With PBEsol, we obtain for a C_B center in hexagonal Ru₇B₃ (P6₃mc) (16.7% C) a density of states within about 0.4 eV of the Fermi level of 0.851 states/eV per atom. With LDA, we obtain for a sheet of Mg4IBr7 an ionization energy of 6.95 eV. Calculations on tetragonal K₂NaCl₃ (I4/mmm) with PBE yield a theoretical smallest direct gap of 4.838 eV. With PBEsol, we obtain for a Zr_Sr center in hexagonal SrPd₅ (P6/mmm) (1 in 6) a substitution energy of 0.24 eV. Calculations on hexagonal EuGe₂(112̄0) (P6/mmm) (6.6 Å film) with PBE yield a mean distance to the nearest neighbour of 2.778 Å, a distance between the film's outermost nuclei of 4.524 Å and a shortest distance between two atoms of 2.539 Å. With RPBE, we obtain for an O_C center (next to 2 Hf and 4 Zr) in tetragonal HfZrC₂ (P4/mmm) (25% O) a density of states within about 0.4 eV of the Fermi level of 0.226 states/eV per atom. Calculations on a V_Ga× center (site 1 of 4) in trigonal InGa₄AlSb₆ (P3m1) (36-atom cell, from the pure elements) with SevenNet-l3i5 (machine-learned potential) yield a formation energy of 1.32 eV. With SevenNet-l3i5 (machine-learned potential), we obtain for a V_Pt× center in tetragonal MnPtFe₆ (P4/mmm) (32-atom cell, from the pure elements) (remark: doubtful: it relaxed to a cell whose proportions differ from the given one's by over 8%) a formation energy of 2.87 eV. Calculations on a Fe_Ru center in orthorhombic ThRu₂B₂ (Fddd) (25% Fe) with LDA yield a density of states within about 0.4 eV of the Fermi level of 0.414 states/eV per atom. Calculations on a Co_In center in 2H delafossite CuInO₂ (1 in 8) with PBE0 yield a theoretical widest gap near the Fermi level of 2.659 eV and a theoretical gap between filled and empty levels of 2.659 eV. With PBEsol, we obtain for the (11-20) surface of wurtzite CdS (P63mc) (6.2 Å film) an ionization energy of 6.09 eV. In the lab, CdS (P63mc) shows an ionisation energy of 7.26 eV (photoemission). With SevenNet-l3i5 (machine-learned potential), we obtain for rhombohedral Sr₃Zr₂Nb₂O₁₂ (R3̄m) a formation energy of -2.98 eV per atom.